First-principles data

AM05 run on MnCoSeTe in P3m1, trigonal, +1.5% uniaxial strain along [0001] finished: magnetic moment = 0.8 μB/atom
DFT (PBEsol) run on Fe2AsBr in R-3m, rhombohedral (remark: doubtful) finished: maximum site-projected spin moment = 1.975 Bohr magnetons
DFT-LDA run on CdCl2 (cadmium(II) chloride) in R-3m, rhombohedral, +4.5% shear strain between [0001] and [1-100] (remark: without LO-TO splitting) finished: highest optical phonon frequency at Γ = 237 cm-1
DFT (PBEsol) run on SnSi2Ge3 in I-4m2, tetragonal, +3% biaxial strain in the (001) plane, other dimensions held (remark: without LO-TO splitting) finished: highest optical phonon frequency at Γ = 352 cm-1
r2SCAN meta-GGA run on HfGeO4 (hafnium germanate) in Cmmm, orthorhombic (remark: doubtful: it includes the strain energy of another functional's geometry) finished: formation energy = -2.7 eV atom⁻¹
optB86b-vdW run on Pt2Pd3Ge2Sn3 in P3m1, trigonal finished: average DOS within approximately ±0.2 eV of the Fermi level = 0.485 states/eV per atom
DFT (PBEsol) run on GdCoNi4 in Cmmm, +0.5% uniaxial strain along [100] finished: magnetic moment = 1.6 μB/atom
DFT (PBE) run on simple cubic germanium in Pm-3m, cubic finished: average volume per atom = 20 Å³/atom; vs experimental value: Ge (Fd-3m): volume = 22.64 Å³/atom (298 K, diffraction)
PBE+U run on MnNiF4 in Cmmm, orthorhombic, +2% biaxial strain in the (001) plane (remark: doubtful: it includes the strain energy of another functional's geometry) finished: strain energy Es = -7.692 meV per atom
DFT (PBEsol) run on SnSi4C5 in P3m1, +0.8% biaxial strain in the (0001) plane (remark: without LO-TO splitting) finished: highest optical phonon frequency at Γ = 907 cm-1
DFT (PBE) run on SbGaAs2 in P3m1 finished: average DOS within approximately ±0.2 eV of the Fermi level = 0.165 states/eV per atom, average band velocity magnitude at EF = 5.605 10⁵ m/s
SCAN run on PbCdSSe in P3m1, trigonal, -0.5% uniaxial strain along [11-20] (remark: doubtful) finished: CBM effective mass = 0.28 m₀
DFT (PBEsol) run on L12 TiPt3 (remark: doubtful) finished: average DOS within approximately ±0.2 eV of the Fermi level = 0.380 states/eV per atom
PET-MAD-S 1.6 (machine-learned potential) run on Pt3Cu2Hg3 in P4mm, tetragonal, +0.5% biaxial strain in the (001) plane finished: strain energy Es = 0.262 meV per atom, average in-plane stress (tensile positive) = 0.489 GPa
DFT (PBEsol) run on Mg2Ni in I4/mcm, tetragonal, at 20 GPa finished: average volume per atom = 14 Å³/atom; vs experimental value: Mg2Ni (P6222) at ambient pressure: volume = 17.25 Å³/atom (diffraction)
PW91 run on Na3Li3CdBr8 in C2/m, monoclinic, +1.5% biaxial strain in the (100) plane (remark: doubtful) finished: reciprocal of the direction-averaged inverse hole effective mass = 1.512 m₀
PET-OMAD-S (machine-learned potential) run on ZrTa3Si4 in Pmm2, orthorhombic finished: Voigt–Reuss–Hill shear modulus = 67.18 GPa, Young's modulus (Voigt–Reuss–Hill average) = 177.3 GPa, Poisson's ratio νH in the Hill approximation = 0.320, polycrystalline longitudinal sound velocity = 5.146 km/s, polycrystalline shear wave velocity = 2.649 km/s, Debye temperature from elastic constants = 349.2 K
DFT (PBE) run on TaIrCo2 in P4/mmm, tetragonal (remark: doubtful: it includes the strain energy of another functional's geometry) finished: formation energy = -0.4 eV atom⁻¹
MACE-MPA-0 (machine-learned potential) run on IrCoNiSi6 in Imm2, orthorhombic (remark: without LO-TO splitting) finished: highest optical phonon frequency at Γ = 382 cm-1
r2SCAN meta-GGA run on ordered Si0.25Ge0.75 in P6_3mc, hexagonal finished: calculated band gap Eg = 0.5 eV
DFT (PBEsol) run on LaYAl2O6 in R32, rhombohedral, -1.2% biaxial strain in the (0001) plane (remark: doubtful) finished: CBM effective mass = 1.18 m₀
DFT (PBE) run on BiTe (bismuth monotelluride) in R-3m, rhombohedral finished: average DOS within approximately ±0.2 eV of the Fermi level = 0.635 states/eV per atom
LAK run on Pt4S3Se4Te in Cm, monoclinic finished: average DOS within approximately ±0.4 eV of the Fermi level = 0.268 states/eV per atom
DFT-LDA run on Pb2SnTiO6 in I4mm, tetragonal finished: formation energy = -2.2 eV atom⁻¹